Computed values

Q: What does r²SCAN+rVV10 give for BaCu2S2 in Pnma?
A: The volume is 19 Å³ per atom.
Measurements on it find a volume of 19.67 Å³/atom (diffraction).

Q: What does r²SCAN give for ordered Hf0.75Zr0.25P in P3m1?
A: The density is 8.58 g/cm³, the energy above competing phases is 0 meV/atom, the cohesive energy is 6.26 eV/atom and the states at Fermi level is 0.28 per eV per atom.

Task: estimate the r²SCAN result for NaCaAu4 in F-43m.
Answer: density 11.45 g/cm³, energy above competing phases 26 meV/atom, cohesive energy 3.36 eV/atom and states at Fermi level 0.39 per eV per atom

Q: What does r²SCAN give for RbHgF3 in P21/m (remark: without LO-TO splitting)?
A: The highest zone-center phonon frequency is 557 cm⁻¹.

Q: What does r²SCAN, from the optical spectrum give for LuNiSi in Pnma?
A: The plasma energy of the free electrons is 3.70 eV.

Task: estimate the r²SCAN result for CaCu2Te2 in P-3m1.
Answer: formation energy -0.7 eV per atom

Q: What does r²SCAN give for Cs2Ge2O3 in R-3m?
A: The net magnetic moment is 0.0 μB per atom.

Q: What does r²SCAN give for In2TeSeCl2 in Cm?
A: The electronic permittivity is 5.05.

Q: What does the learned potential PET-MAD, at its own relaxed structure and not DFT's give for Ti2Tc in I4/mmm?
A: The volume in a learned potential, at its own relaxed structure is 15.83 Å³ per atom, the formation energy in a learned potential, at its own relaxed structures is -0.463 eV per atom and the energy above rivals in a learned potential, at its own relaxed structures is -20 meV per atom.

Task: estimate the r²SCAN+rVV10 result for RbOsP in P4/nmm.
Answer: formation energy -0.4 eV per atom

Task: estimate the GW (G0W0 from r²SCAN) result for Cs2NaNbS4 in I-42m.
Answer: calculated band gap 4.0 eV

Task: estimate the PBEsol, quasi-harmonic to first order result for LiSn in P2/m.
Answer: mean linear thermal expansion at 300 K by PBEsol 24.8 10⁻⁶/K, mean Grüneisen parameter at 300 K by PBEsol 1.40 and thermal pressure coefficient at 300 K by PBEsol 2.69 MPa/K

Task: estimate the the learned potential PET-MAD, at its own relaxed structure and not DFT's result for Cs2Rh3S6 in P-31m.
Answer: volume in a learned potential, at its own relaxed structure 24.31 Å³ per atom, formation energy in a learned potential, at its own relaxed structures -0.828 eV per atom and energy above rivals in a learned potential, at its own relaxed structures 11 meV per atom

Task: estimate the GGA-PBE result for Ra2Rh5B4 in Fmmm.
Answer: volume 16 Å³ per atom

Q: What does HSE give for Na3PaTe4 in I-43m?
A: The calculated band gap is 1.4 eV.

Q: What does r²SCAN give for Na5Sn in F-43m?
A: The density is 2.16 g/cm³, the energy above competing phases is 182 meV/atom, the cohesive energy is 1.43 eV/atom and the states at Fermi level is 0.51 per eV per atom.

Q: What does HSE give for CaGa2As2O7 in R32?
A: The calculated band gap is 5.3 eV.

Task: estimate the r²SCAN+rVV10 result for InTaS2 in P-6m2.
Answer: volume 20 Å³ per atom

Task: estimate the r²SCAN result for ordered Hf0.75Zr0.25H in Cmmm.
Answer: density 10.43 g/cm³, energy above competing phases 5 meV/atom, cohesive energy 4.72 eV/atom and states at Fermi level 0.37 per eV per atom

Q: What does r²SCAN give for NaInH4 in I41/a?
A: The formation energy is 0.0 eV per atom.

Q: What does GW (G0W0 from r²SCAN) give for NaBeSb in P63/mmc?
A: The calculated band gap is 1.8 eV.

Task: estimate the GGA-PBEsol result for PdSbPo in R3.
Answer: formation energy -0.3 eV per atom

Q: What does r²SCAN give for Li3ZnSbO5 in Cm?
A: The net magnetic moment is 0.0 μB per atom.

Task: estimate the r²SCAN result for SrSc2O4 in Pnma.
Answer: calculated least direct gap 4.01 eV